First-principles data

| crystal | symmetry | system | method | remark | result | measured |
|---|---|---|---|---|---|---|
| cubic Ba₂InO₆Sb | Fm3̄m | - | HSE06 | - | computed smallest direct band-gap energy Eg,dir 2.62 eV | - |
| orthorhombic B₄EuMn | Cmmm | - | r²SCAN | - | B0 162 GPa | - |
| CoPdF6 | R-3 | - | r2SCAN+U fit to orders, Monte Carlo | - | Curie temperature TC by total-energy mapping 19 K | - |
| rhombohedral C₂MgNa₂O₆ | R3̄ | - | HSE06 | - | computed smallest direct band-gap energy Eg,dir 6.68 eV | - |
| AgFe3Se5 | P1 | - | HSE06 | - | computed bandgap 1.54 eV | - |
| monoclinic Br₂CsFSn | Cm | - | HSE06 | - | computed bandgap 2.26 eV | - |
| monoclinic KO₂Sb | C2/c | - | r²SCAN | - | magnetization M 0.00 μB per atom | - |
| tetragonal Ba₄Hf₃O₁₀ | I4/mmm | - | GGA-PBE | - | ρ 7.71 g/cm3; formation energy ΔEcp relative to the most competing phases 0 meV per atom; energy of cohesion 6.65 eV/atom | - |
| tetragonal Cr₂LiN₂ | I4/mmm | - | r²SCAN | - | formation energy from the elements -0.64 eV/atom | - |
| LiMnVO4 | I212121 | - | r2SCAN+U | - | magnetization M 0.00 μB per atom | - |
| monoclinic C₃IN | P2₁/m | - | r2SCAN+rVV10 | - | magnetization M 0.00 μB per atom | - |
| Cr3TiS6 | Cmc21 | - | r²SCAN | - | formation energy from the elements -1.17 eV/atom | - |
| Zn2Al2S5 | R-3m | - | r2SCAN+rVV10 | - | B0 47 GPa | - |
| monoclinic Li₈OS₁₅Ta₈ | Cm | - | r²SCAN | - | B0 91 GPa | - |
| Mn2FeCo3Si2 | P-4m2 | - | r2SCAN+rVV10 | - | formation energy from the elements -0.42 eV/atom | - |
| monoclinic potassium amide | P2₁/m | - | r²SCAN | - | magnetization M 0.00 μB per atom | - |
| orthorhombic ClCoCuS | I2₁2₁2₁ | - | r²SCAN | - | magnetization M 0.00 μB per atom | - |
| monoclinic Ge₂STe | Pc | - | GGA-PBE | - | computed smallest direct band-gap energy Eg,dir 0.69 eV | - |
| rhombohedral CF₂Sc₂ | R3̄m | start: r²SCAN | GW (G0W0 from r2SCAN) | - | computed bandgap 2.12 eV | - |
| tetragonal Lu₂O₆ZnZr | P4̄m2 | - | HSE06 | - | formation energy from the elements -3.09 eV/atom | - |
| orthorhombic magnesium silicon nitride | - | - | the RPA on formation and cohesion (on PBEsol's orbitals) | - | RPA formation energy -1.28 eV/atom; RPA atomization energy per atom 5.12 eV/atom | - |
| CsSn | C2/c | - | HSE06 | - | computed bandgap 1.49 eV | - |
| monoclinic Cs₃F₁₆Ti₄ | C2/m | - | r²SCAN | the magnetic order is undecided | magnetization M 0.13 μB per atom | - |
| monoclinic Pd₅Sn₃ | C2/c | - | GGA-PBE | - | ρ 10.14 g/cm3; formation energy ΔEcp relative to the most competing phases -4 meV per atom; energy of cohesion 4.04 eV/atom; density of states at the Fermi energy 0.46 per eV per atom | - |
| perovskite KVF3 | Pm-3m | - | r2SCAN+U | - | spin polarisation of the current along its most favourable direction 0.0 %; largest altermagnetic splitting between spin-up and spin-down bands 0.00 eV; average altermagnetic spin splitting 0.000 eV | - |
| tetragonal trimanganese tetraoxide | I4₁/amd | - | GGA-PBE | - | computed smallest direct band-gap energy Eg,dir 0.90 eV | - |
| NbSe2Cl2 | C2/m | - | r²SCAN | - | average volume per atom 25.0 Å3/atom | NbSe2Cl2 (P-1): volume = 23.68 Å³/atom (diffraction) |
| RbCu2O3 | I41/amd | - | r²SCAN | - | magnetization M 0.00 μB per atom | - |
| MnCr2Se4 | C2/m | - | r²SCAN | - | average volume per atom 20.5 Å3/atom | - |
| triclinic Cs₁₈Cu₅O₆Te₆ | P1 | - | r²SCAN | the magnetic order is undecided | magnetization M 0.03 μB per atom | - |
| monoclinic Co₃InSe₄ | C2 | - | r²SCAN | - | average volume per atom 22.8 Å3/atom | - |
| TlRu(SO4)2 | C2/m | - | HSE06 | - | max. atomic moment 0.64 Bohr magnetons; magnetic polarization J 0.00 T; energy of the lowest non-ferromagnetic order relative to the ferromagnetic state -11 meV per magnetic atom | - |